Within DFT (r2SCAN), Sr2CoO4 in P21/m is found to have a V/N of 16.2 Å^3/atom.

MnO(OH)2 in Cc, #9 was studied in r²SCAN+U+rVV10, where its V/N equals 7.5 Å^3/atom.

Cs2Pd3Se4 in Fmmm, #69 was studied in r²SCAN+rVV10, where its V/N equals 28.2 Å^3/atom.

Within DFT (r2SCAN), Gd2CHF in P3m1, #156 is found to have a V/N of 15.1 Å^3/atom.

Within r²SCAN+D4, AuTe2Cl in Cmcm is found to have a V/N of 29.1 Å^3/atom. In the lab, it shows a volume of 26.16 Å³/atom (diffraction).

Within DFT (r2SCAN), AcMnSi in P4/nmm, #129 is found to have a V/N of 24.6 Å^3/atom.

Within DFT (r2SCAN), ordered Hg0.5Cd0.5Se in P-4m2, #115 is found to have a V/N of 29.2 Å^3/atom.

Within rev-vdW-DF2, matlockite-type BaIF in P4/nmm is found to have a V/N of 28.5 Å^3/atom. When it is measured, the volume is 28.74 Å³/atom (diffraction).

RbTi3PbBi4 in P6/mmm, #191 (no spin) was studied in DFT (r2SCAN), where its V/N equals 30.9 Å^3/atom.

VO(OH) in Pc, #7 was studied in r²SCANh, where its V/N equals 8.2 Å^3/atom.

Within DFT (r2SCAN), K2LiGaF6 in Fm-3m is found to have a V/N of 12.4 Å^3/atom.

Within r²SCAN+rVV10, Tl4TbTe5 in P3m1 is found to have a V/N of 35.2 Å^3/atom.

TiNbIr3Zn in P4/nmm, #129 was studied in DFT (r2SCAN), where its V/N equals 14.7 Å^3/atom.

Within DFT (PBE), LiB in P63/mmc is found to have a V/N of 10.8 Å^3/atom.

NaLiBe2As2 in P4/nmm was studied in r²SCAN+rVV10, where its V/N equals 15.7 Å^3/atom.

Within r²SCAN+rVV10, ordered BeSe0.5S0.5 in I-42d, #122 is found to have a V/N of 15.6 Å^3/atom.

Within DFT (r2SCAN), Th5C3H4 in Immm, #71 is found to have a V/N of 16.4 Å^3/atom.

Within hybrid DFT (HSE06), BaBeSiO4 in F-43m, #216 is found to have a V/N of 14.4 Å^3/atom.

Within DFT (r2SCAN), KNpO4 in I4mm, #107 is found to have a V/N of 19.7 Å^3/atom.

Within DFT (PBE), Rb2CuFeO4 in I-4, #82 is found to have a V/N of 16.9 Å^3/atom.

YCuSe2 in P3m1 was studied in r²SCAN+rVV10, where its V/N equals 22.8 Å^3/atom.

TiCuGe in P63/mmc was studied in DFT (r2SCAN), where its V/N equals 14.2 Å^3/atom.

SrYOs3Si3 in P4/nmm, #129 was studied in DFT (r2SCAN), where its V/N equals 18.8 Å^3/atom.

Within r²SCAN+rVV10, MgIn2Se4 in C2/m is found to have a V/N of 27.3 Å^3/atom.

Te4O11F2 in C2 was studied in DFT (r2SCAN), where its V/N equals 11.4 Å^3/atom.

RbTaMoO6 in Ima2, #46 was studied in DFT (r2SCAN), where its V/N equals 15.9 Å^3/atom.

Mo3Se3I in R-3, #148 was studied in DFT (r2SCAN), where its V/N equals 23.3 Å^3/atom.

Within r²SCANh, Ag5Cu3S4 in C2/m, #12 is found to have a V/N of 19.9 Å^3/atom.

Within DFT (r2SCAN), ScVO4 in Cmcm, #63 is found to have a V/N of 13.0 Å^3/atom. When ScVO4 (I41/amd) is measured, the volume is 11.79 Å³/atom (296 K, diffraction).

scheelite-type SrZnF4 was studied in r²SCAN+rVV10, where its V/N equals 14.1 Å^3/atom. Experiment gives it a volume of 14.42 Å³/atom (diffraction).

Within r²SCAN+rVV10, Ba2GeP2 in P21/c, #14 is found to have a V/N of 29.4 Å^3/atom.

OsAsTe in P21/c, #14 was studied in DFT (r2SCAN), where its V/N equals 20.1 Å^3/atom.